Computed values

Compound	Space group	Case	lab value	Theory	Remark	Result
Mg₃TeSe₂	Cc, #9	-	-	DD-RSH-CAM with spin-orbit coupling	-	computed minimum direct energy gap less the fundamental gap with the dielectric-dependent range-separated hybrid DD-RSH-CAM 0.00 eV
scandium iron silicide (Sc₂FeSi₂)	C2/m, #12	-	-	DFT (r2SCAN)	-	largest atomic magnetic moment 1.90 Bohr magnetons; magnetic polarization J 0.00 T; absolute spin polarisation at the Fermi level 0.00 %; energy by which FM order is favored over the best competing order -69 meV per magnetic atom
Hf3CuSi3	C2/m	-	-	DFT (r2SCAN)	-	net magnetic moment μ 0.00 Bohr magnetons per atom
barium copper thorium sulfide (Ba₂Cu₂ThS₅)	C2/m, #12	-	-	r2SCAN+rVV10	-	density 5.60 g/cc; decomposition energy (negative if stable) -42 meV atom⁻¹; cohesive energy (E_coh) 5.27 eV per atom
silver mercury tin telluride (Ag₂HgSnTe₄)	I4̄, #82	(110) surface plane	-	r2SCAN+rVV10	-	surface energy σ 0.41 J m-2
MgS	F-43m	-	-	DD-r2SCANH	-	computed band gap 5.72 eV
Sc₆MgIr₅ intermetallic	Immm, #71	-	-	DFT (r2SCAN)	-	shear modulus 69 GPa; E 181 GPa
Y₃Te₂S	P3̄m1, #164	-	-	r2SCAN+rVV10	-	V/N 26.1 Å³/atom
FePt2	I4/mmm	(103) surface	-	DFT (r2SCAN)	-	vacuum work function 5.15 eV
zirconium titanium nitride (Zr₄TiN₅)	I4/m, #87	-	-	anisotropic Eliashberg theory in r2SCAN	-	T_c (anisotropic Eliashberg, r2SCAN, any SOC correction included) 15.8 K
barium lutetium oxide (Ba₃Lu₂O₆)	Cmce, #64	-	-	DFT (r2SCAN)	-	optical dielectric constant calculated with r2SCAN 3.92
monoclinic strontium orthosilicate	-	-	-	hybrid DFT (HSE06)	-	total (electronic + ionic) dielectric constant 12.7
CdGaSbTe	R3m, #160	-	-	r2SCAN+rVV10	-	ΔH_f -0.32 eV per atom
magnesium cadmium telluride (Mg₂CdTe₃)	Cc, #9	-	-	hybrid DFT (HSE06)	-	HSE06 lattice thermal conductivity in the a direction at 300 K from the phonon BTE 5.45 W m-1 K-1; b-axis lattice thermal conductivity at 300 K (HSE06, phonon BTE) 5.09 W m-1 K-1; HSE06 κ_ph(300 K) along the crystallographic c axis from the Peierls–Boltzmann equation 5.64 W m-1 K-1; cutoff MFP giving half of the total lattice thermal conductivity at 300 K by the BTE with the HSE06 hybrid functional 185.8 nm; isotropic average of κ_l at 300 K in the absence of isotopic disorder (HSE06 Boltzmann transport calculation) 5.41 W m-1 K-1; four-phonon scattering fraction for heat-carrying phonons at 300 K (BTE, HSE06) 16.0 %
CaO (calcium oxide)	-	-	volume 13.95 Å³/atom (298 K, diffraction)	DFT (r2SCAN)	-	V/N 13.8 Å³/atom
γ-tin nitride	-	-	-	DFT (r2SCAN)	-	optical dielectric constant calculated with r2SCAN 7.25
GaGeTe (gallium germanium telluride)	R3̄m, #166	-	-	r2SCAN+D4	-	lattice thermal conductivity κ_a at 300 K from r2SCAN BTE calculations 20.57 W m-1 K-1; b-axis lattice thermal conductivity at 300 K from the Boltzmann transport equation with r2SCAN 20.57 W m-1 K-1; κ_L,c(300 K) from DFT (r2SCAN) + phonon BTE 1.70 W m-1 K-1; 4-phonon to total scattering rate ratio for heat-carrying modes (phonon BTE, r2SCAN, 300 K) 8.3 %; κ-weighted median phonon MFP (r2SCAN, BTE, 300 K) 111.3 nm; mean κ_lat at 300 K with no phonon–isotope scattering (r2SCAN phonon BTE) 15.21 W m-1 K-1
Y₂GeS	I4₁/amd, #141	-	-	DFT (r2SCAN)	-	ΔH_f -1.74 eV per atom
wurtzite magnesium telluride	-	-	-	Boltzmann equation in r2SCAN+rVV10	-	off-diagonal fraction κ_OD/κ_L at 300 K (BTE, r2SCAN) 0.24 %; ratio of largest to smallest principal lattice thermal conductivity at 300 K from the phonon Boltzmann equation at the r²SCAN level 1.20; smallest principal value of the lattice thermal conductivity tensor at 300 K from the Boltzmann transport equation with r²SCAN 12.61 W m-1 K-1; mean phonon Γ/ω at 300 K (r2SCAN BTE) 0.93 %; isotropically averaged lattice contribution to the thermal conductivity at 300 K (vdW-corrected r2SCAN) 13.4 W m-1 K-1
LaNbO4	I41/a	-	-	hybrid DFT (HSE06)	-	ΔH_f -3.27 eV per atom
Mg2C	Fm-3m	-	-	DFT (r2SCAN)	-	lattice thermal conductivity κ_a at 300 K from r2SCAN BTE calculations 30.70 W m-1 K-1; b-axis lattice thermal conductivity at 300 K from the Boltzmann transport equation with r2SCAN 30.70 W m-1 K-1; κ_L,c(300 K) from DFT (r2SCAN) + phonon BTE 30.70 W m-1 K-1; κ-weighted median phonon MFP (r2SCAN, BTE, 300 K) 21.6 nm; mean κ_lat at 300 K with no phonon–isotope scattering (r2SCAN phonon BTE) 32.53 W m-1 K-1; 4-phonon to total scattering rate ratio for heat-carrying modes (phonon BTE, r2SCAN, 300 K) 8.9 %
magnesium cadmium zinc oxide (Mg₁₄CdZnO₁₆)	I4/mmm, #139	-	-	DFT (r2SCAN)	-	κ_L along the highest-κ direction at 300 K (r2SCAN, BTE) 16.10 W m-1 K-1
silver zirconium telluride (Ag₃ZrTe₄)	P4̄3m, #215	-	-	DFT (r2SCAN)	-	density 5.75 g/cc; decomposition energy (negative if stable) 55 meV atom⁻¹; cohesive energy (E_coh) 3.33 eV per atom; D(E_F) 1.11 per eV per atom
DyICl₂	C2/m, #12	-	-	hybrid DFT (HSE06)	4f levels left out	computed direct band gap 4.60 eV
calcium palladium oxide (CaPd₃O₄)	Pm3̄n, #223	-	-	Meep, on r2SCAN	-	ER of the wire-grid polarizer (WGP) at 193 nm 25.7 dB; TM transmittance of the wire-grid polarizer at 193 nm 28 %
holmium scandium selenide (Ho₆ScSe₈)	Fm3̄m, #225	-	-	DFT (r2SCAN)	-	shear modulus 46 GPa; E 115 GPa
beta-GaS	P63/mmc	-	density 3.864 g/cm³	optB86b-vdW	-	density 3.86 g/cc; decomposition energy (negative if stable) -89 meV atom⁻¹
cesium bismuth manganese chloride (CsBiMnCl₆)	P312, #149	(101̄2) surface plane	-	r2SCAN+U+rVV10	-	surface energy σ 0.20 J m-2
Au₂O(SeO₃)₂	Pba2, #32	-	-	r2SCAN+rVV10	-	density 7.03 g/cc; decomposition energy (negative if stable) 5 meV atom⁻¹; cohesive energy (E_coh) 3.50 eV per atom
dysprosium antimonide (Dy₅Sb₂)	Cmcm, #63	(151) surface plane	-	r2SCAN+rVV10	-	vacuum work function 3.42 eV
scandium osmium germanide (Sc₄Os₇Ge₆)	Im3̄m, #229	-	-	DFT (r2SCAN)	-	net magnetic moment μ 0.07 Bohr magnetons per atom
stannite Ag₂CdGeSe₄	I4̄2m, #121	-	-	hybrid DFT (HSE06)	-	electron complexity factor (HSE06) 0.9; HSE06 conduction-band effective mass in the light-mass direction 0.11 mₑ; HSE06 electron effective mass along the heaviest direction 0.12 mₑ; min[E_CB2(k) − E_CB1(k)] for k near the CBM (HSE06) 2.13 eV; assured electron complexity factor (HSE06) 0.9; assured electron DOS mass m_de calculated with the HSE06 hybrid functional 0.10 mₑ